Computed values

## rhombohedral TiRaF$_6$ in R$\bar{3}$m, #166
DFT (r2SCAN) results
hole effective mass m$_h$* harmonically averaged over directions: 3.403 m0

## tetragonal InZn$_3$Ca in I4mm, #107
DFT (PBEsol) results
mean density of states in a window of roughly ±0.2 eV centred on E$_F$: 0.419 states/eV per atom

## hexagonal CoZrSi in P6$_3$mc, #186
PET-OMat-S (machine-learned potential) results
formation enthalpy: -0.75 eV per atom

## MgCu3S2Se2 in R3m
MACE-MPA-0 (machine-learned potential) results
bulk modulus B: 61 GPa

## tetragonal Co$_8$W$_3$Nb in P$\bar{4}$m2, #115
optB86b-vdW results
mean density of states in a window of roughly ±0.4 eV centred on E$_F$: 1.673 states/eV per atom
near-E$_F$ spin polarization: -8.32 %
largest on-site spin moment: 0.311 μ_B

## NiCrSb2 in P63/mmc
DFT (r2SCAN) results
remark: not the ground state
v$_t$ (polycrystal): 2.133 km/s
elastic-constant Debye temperature T$_D$: 261.6 K

## tetragonal Fe$_5$Ta$_4$Sc in P4/mmm, #123
DFT (PBEsol) results
computed band gap: 0.00 eV

## W2MoTe6 in C2/m
SCAN results
mean density of states in a window of roughly ±0.2 eV centred on E$_F$: 0.409 states/eV per atom

## monoclinic Li$_2$GeSe$_3$ in Cm, #8
DFT (r2SCAN) results
computed band gap: 0.16 eV

## ZrW2HfC4 in C2/m, on the lattice of ZrW2TaC4
vdW-DF2 results
computed band gap: 0.00 eV

## orthorhombic C$_4$H$_6$N$_2$S$_2$Sn in Pmmn, #59, under 3 GPa
HSE06+D3 results
V/N: 12.0 Å^3/atom
observed: C4H6N2S2Sn (Pmmn) at ambient pressure: volume 13.92 Å³/atom (174 K, diffraction)

## tetragonal FeTa$_4$P in P4/mcc, #124, +2.4% (001) biaxial strain
SCAN results
mean density of states in a window of roughly ±0.4 eV centred on E$_F$: 0.825 states/eV per atom